Computed values

Q: What does r2SCAN+rVV10 give for VW2Se2S2 in P-1, no. 2?
A: The shear modulus of elasticity is 67 GPa and the modulus of elasticity in tension is 166 GPa.

Q: What does DFT-r2SCAN give for Be3SiAs2Se2 in P-4m2, no. 115?
A: The volume per atom is 18 A^3/atom.

Q: What does DFT-HSE06 give for BaBi2O4 in C2/m?
A: The calculated minimum direct energy gap is 3.74 eV and the calculated Eg (with SOC) is 3.57 eV.

Q: What does r2SCAN+rVV10 give for Ti3Ru3P2S in P-6, no. 174?
A: The shear modulus of elasticity is 105 GPa and the modulus of elasticity in tension is 274 GPa.

Task: estimate the DFT-HSE06 result for Sm6OsO12 in R-3, no. 148.
Answer: highest Γ-point phonon frequency without LO–TO splitting (HSE06) 752 cm^-1, IR intensity of the strongest mode (HSE06) 6224 km/mol per formula unit, total IR intensity per unit volume (HSE06) 71.26 km/mol per Å³, fraction of the total IR intensity in the strongest line (HSE06) 32 % and strongest IR-active phonon frequency from the HSE06 hybrid functional 330 cm^-1

Task: estimate the r2SCAN+rVV10 result for Ba11InSb2As7 in Iba2, no. 45.
Answer: phonon MFP at 50% of cumulative κL at 300 K from the Boltzmann transport equation with r2SCAN 21.7 nm and four-phonon contribution to the total scattering rate of heat-carrying phonons at 300 K (BTE, r2SCAN) 14.5 %

Q: What does DFT-r2SCAN give for Hf2TaPt6 in P4/mmm, no. 123?
A: The bulk modulus B is 245 GPa.

Task: estimate the DFT-r2SCAN result for Hf4TiSnC4 in P63mc, no. 186.
Answer: shear modulus of elasticity 142 GPa and modulus of elasticity in tension 341 GPa

Q: What does DFT-r2SCAN give for VCr3B8 in Cm, no. 8?
A: The total magnetic moment per atom is 0.0 μ_B/atom.

Q: What does DFT-r2SCAN give for PdAl3O6H2 in P-3m1, no. 164?
A: The spectral bandwidth of optical hyperbolicity is 0.77 eV, the C*ab is 3, the L* value is 39, the a* (CIE 1976 L*a*b*) is 2, the b* component in CIE L*a*b* color space is -2 and the lowest principal plasma energy is 0.02 eV.

Task: estimate the Boltzmann equation in PET-OMat, on a structure that the potential relaxed and DFT didn't result for K4ZnMnV4O14 in P-4, no. 81 (temperature: 300).
Answer: mean frequency-normalised phonon linewidth at 300 K from MLIP-based Boltzmann transport 9.76 %

Task: estimate the r2SCAN+rVV10 result for the (001) surface of Hf2ReH in Immm, no. 71.
Answer: work function Φ 4.1 eV

Q: What does r2SCAN+U give for MgVO2 in P4/mmm, no. 123?
A: The calculated density is 4.57 g cm⁻³ and the energy above the convex hull of competing phases is 15 meV atom⁻¹.

Task: estimate the DFT-r2SCAN result for Ge9Si in I-4m2, no. 119 (temperature: 300).
Answer: κL along the highest-κ direction at 300 K (r2SCAN, BTE) 46.44 W/mK, isotopically pure average lattice thermal conductivity at 300 K (r2SCAN, BTE) 45.92 W/mK, four-phonon contribution to the total scattering rate of heat-carrying phonons at 300 K (BTE, r2SCAN) 7.4 %, phonon MFP at 50% of cumulative κL at 300 K from the Boltzmann transport equation with r2SCAN 358.1 nm, lattice thermal conductivity along the a axis at 300 K from the Boltzmann transport equation with r2SCAN 46.44 W/mK and lattice thermal conductivity along the b axis at 300 K (BTE, r2SCAN) 46.44 W/mK

Q: What does r2SCAN with the gap of HSE06, with independent particles give for Ca2TeBr2 in R3m, no. 160?
A: The 193 nm k value of the film is 1.18 and the Re(ñ) of the film at 193 nm is 2.42.

Q: What does r2SCAN+D4 give for zirconium dichloride in P63/mmc, no. 194?
A: The bulk modulus B is 34 GPa.

Q: What does Meep, on r2SCAN with the gap of HSE06 give for MgPdF6 in R-3, no. 148 (gap: HSE06, wavelength: 193, period: 100, width: 30, height: 150)?
A: The wire grid polarizer contrast ratio at 193 nm is 27.6 dB and the optical transmission through the wire-grid polarizer (WGP) at 193 nm is 29 %.

Task: estimate the DFT-HSE06 result for PdGe2O6 in Pnnm, no. 58.
Answer: total magnetic moment per atom 0.0 μ_B/atom

Q: What does DFT-r2SCAN give for the (210) surface of ThOsSb3 in Pbcm, no. 57?
A: The surface energy is 1.0 J m-2.

Q: What does r2SCAN+rVV10 give for the (311) surface of LiMg6ScO8 in Fm-3m, no. 225 (remark: may be polar)?
A: The surface energy is 2.3 J m-2.

Task: estimate the r2SCAN+rVV10 result for NiRhIn2 in Fm-3m, no. 225.
Answer: formation energy from the elements -0.3 eV atom⁻¹

Task: estimate the DFT-r2SCAN result for Na4Li2GeSbS2 in I4/mmm, no. 139.
Answer: formation energy from the elements -0.9 eV atom⁻¹

Task: estimate the DFT-r2SCAN result for monoclinic gallium sesquisulfide.
Answer: shear modulus of elasticity 27 GPa and modulus of elasticity in tension 65 GPa

Task: estimate the r2SCAN+U result for rhombohedral cuprous ferrite.
Answer: formation energy from the elements -1.3 eV atom⁻¹
In experiments on it, the formation enthalpy is -512.9 kJ/mol (298 K, Kubaschewski's thermochemical tables).